{"formula": "MgCN₂ (magnesium cyanamide)", "sg": "R3̄m, #166", "case": "temperature: 300", "xc": "Boltzmann equation in PET-MAD, on a structure that the potential relaxed and DFT didn't", "mean lattice thermal conductivity at 300 K by the Boltzmann equation in a learned potential [W/(m K)]": 23.01, "lattice thermal conductivity in its best direction at 300 K by the Boltzmann equation in a learned potential [W/(m K)]": 26.53, "lattice thermal conductivity in its worst direction at 300 K by the Boltzmann equation in a learned potential [W/(m K)]": 21.26, "ratio of the best direction's lattice thermal conductivity to the worst's at 300 K by the Boltzmann equation in a learned potential": 1.25, "mean lattice thermal conductivity with one isotope of each element at 300 K by the Boltzmann equation in a learned potential [W/(m K)]": 23.84, "mean width of the phonons, as a share of their frequency, at 300 K by the Boltzmann equation in a learned potential [%]": 1.25}
{"formula": "Pd₃GeO₈", "sg": "R3̄m, #166", "case": "(0001)-oriented surface", "xc": "r²SCAN", "surface energy [J/m²]": 1.5}
{"formula": "In₂SbP₂F₁₂Cl₃", "sg": "P1, #1", "xc": "r2SCAN+rVV10", "bulk modulus [GPa]": 12}
{"formula": "SrPd2Au4", "sg": "I4/mmm", "xc": "r²SCAN", "shear modulus [GPa]": 34, "Young's modulus [GPa]": 92}
{"formula": "GaSi3Se", "sg": "P-3m1", "xc": "r2SCAN+rVV10", "net moment [μB per atom]": 0.0}
{"formula": "AlZn₂CuTe₄", "sg": "I4̄, #82", "xc": "DD-RSH-CAM with spin-orbit coupling", "calculated excess of the least direct gap over the band gap by DD-RSH-CAM [eV]": 0.00}
{"formula": "Pd₃CuO₄", "sg": "Cmmm, #65", "case": "(201)-oriented surface", "xc": "r2SCAN+rVV10", "surface energy [J/m²]": 1.3}
{"formula": "AlY₃S₆", "sg": "Cmc2₁, #36", "xc": "MPB, on r2SCAN with the gap of HSE06", "shortest wavelength at which a waveguide's dispersion is anomalous [nm]": 685}
{"formula": "GaSi4C4N", "sg": "R3m", "xc": "r²SCAN", "energy of formation [eV per atom]": -0.4}
{"formula": "TaAlN₂", "sg": "P6₃/mmc, #194", "xc": "r²SCAN", "volume [Å³ per atom]": 9}
{"formula": "Sn₇Pt₂Bi₂Er₉SmGe₃O₄₂", "sg": "P3̄m1, #164", "xc": "HSE", "remark": "4f levels left out", "calculated band gap [eV]": 4.5}
{"formula": "Al₂Co₄O₉", "sg": "P3̄c1, #165", "xc": "HSE", "calculated least direct gap [eV]": 4.03}
{"formula": "Fe3S", "sg": "P4/nmm", "xc": "r²SCAN", "energy of formation [eV per atom]": -0.1}
{"formula": "Nb₁₉Ge₅", "sg": "P2/m, #10", "xc": "r²SCAN", "density [g/cm³]": 8.54, "energy above competing phases [meV/atom]": 20, "cohesive energy [eV/atom]": 6.20, "states at Fermi level [per eV per atom]": 1.02}
{"formula": "B4AsP3", "sg": "P-43m", "case": "temperature: 300", "xc": "r²SCAN", "lattice thermal conductivity along c at 300 K by the Boltzmann equation in r2SCAN [W/(m K)]": 334.90}
{"formula": "Mo₄Ti₃C₇", "sg": "R3m, #160", "xc": "r²SCAN", "shear modulus [GPa]": 228, "Young's modulus [GPa]": 553}
{"formula": "InNa₃Cs₂O₄", "sg": "P2₁/c, #14", "xc": "the Bethe-Salpeter equation (on r2SCAN's bands, from G0W0's gap), with any spin-orbit correction", "photon energy of the first bright exciton, with its try's spin-orbit shift [eV]": 3.92}
{"formula": "Nb₃SrO₈", "sg": "Amm2, #38", "xc": "r²SCAN", "net moment [μB per atom]": 0.0}
{"formula": "AlSiP", "sg": "P3m1, #156", "xc": "r2SCAN+rVV10", "volume [Å³ per atom]": 20}
{"formula": "GeSiB₂As₄O₁₃", "sg": "P1, #1", "xc": "HSE", "calculated band gap [eV]": 5.8}
{"formula": "ZrSc₂KO₂N₂", "sg": "R3̄m, #166", "xc": "r2SCAN+rVV10", "density [g/cm³]": 4.63, "energy above competing phases [meV/atom]": 20, "cohesive energy [eV/atom]": 6.44, "states at Fermi level [per eV per atom]": 0.12}
{"formula": "SnZnCu₂Se₂S₂", "sg": "Fmm2, #42", "xc": "r²SCAN", "lattice thermal conductivity along a at 300 K by the Boltzmann equation in r2SCAN [W/(m K)]": 7.32, "lattice thermal conductivity along b at 300 K by the Boltzmann equation in r2SCAN [W/(m K)]": 8.14, "lattice thermal conductivity along c at 300 K by the Boltzmann equation in r2SCAN [W/(m K)]": 6.14, "free path beyond which half of the heat is carried at 300 K by the Boltzmann equation in r2SCAN [nm]": 198.8, "mean lattice thermal conductivity with one isotope of each element at 300 K by the Boltzmann equation in r2SCAN [W/(m K)]": 7.29, "share of the heat-carrying phonons' scattering that is by four-phonon collisions at 300 K by the Boltzmann equation in r2SCAN [%]": 17.0}
{"formula": "SrAgAs", "sg": "P63/mmc", "xc": "DD-RSH-CAM with spin-orbit coupling", "calculated band gap [eV]": 0.3}
{"formula": "Re₃WC₂", "sg": "P6₃/mmc, #194", "xc": "GGA-PBEsol", "volume [Å³ per atom]": 12}
{"formula": "B₄O₃N₂", "sg": "P1, #1", "xc": "r2SCAN+rVV10", "density [g/cm³]": 2.37, "energy above competing phases [meV/atom]": 48, "cohesive energy [eV/atom]": 6.83}
{"formula": "BiO₂ (bismuth dioxide)", "sg": "F4̄3m, #216", "xc": "a learned potential, on a structure that the potential relaxed and DFT didn't", "volume by a learned potential, on a structure that it relaxed and DFT didn't [Å³ per atom]": 13.87, "formation energy by a learned potential, on a structure that it relaxed and DFT didn't [eV per atom]": -0.914, "energy above rivals by a learned potential, on a structure that it relaxed and DFT didn't [meV per atom]": 108, "observed": "BiO2 (P21/m): volume 23.80 Å³/atom (298 K, diffraction)"}
{"formula": "Ti3VMoC5", "sg": "R3m", "xc": "PBEsol with the coupling to phonons", "Sommerfeld coefficient γ [mJ/(mol K²)]": 11.12}
{"formula": "TaCOF₇", "sg": "Cm, #8", "xc": "rev-vdW-DF2", "energy of formation [eV per atom]": -2.6}
{"formula": "TiMnBi₂O₆", "sg": "Pm, #6", "xc": "r2SCAN+U", "density [g/cm³]": 7.03, "energy above competing phases [meV/atom]": 34}
{"formula": "VO₂F (vanadium dioxyfluoride)", "sg": "Cc, #9", "xc": "r²SCAN", "shear modulus [GPa]": 43, "Young's modulus [GPa]": 87}
{"formula": "Pt₂CuSrO₆", "sg": "Cmmm, #65", "case": "temperature: 300", "xc": "HSE", "share of the heat-carrying phonons' scattering that is by four-phonon collisions at 300 K by the Boltzmann equation in HSE06 [%]": 6.3, "free path beyond which half of the heat is carried at 300 K by the Boltzmann equation in HSE06 [nm]": 161.9}
{"formula": "Si2TeSe3", "sg": "C2", "case": "temperature: 300", "xc": "Boltzmann equation in r2SCAN+rVV10", "mean lattice thermal conductivity in r2SCAN with dispersion forces at 300 K [W/(m K)]": 5.2, "lattice thermal conductivity in its worst direction at 300 K by the Boltzmann equation in r2SCAN [W/(m K)]": 4.50, "ratio of the best direction's lattice thermal conductivity to the worst's at 300 K by the Boltzmann equation in r2SCAN": 1.40, "mean width of the phonons, as a share of their frequency, at 300 K by the Boltzmann equation in r2SCAN [%]": 0.71, "share of the lattice thermal conductivity that is tunnelling between modes at 300 K by the Boltzmann equation in r2SCAN [%]": 0.96}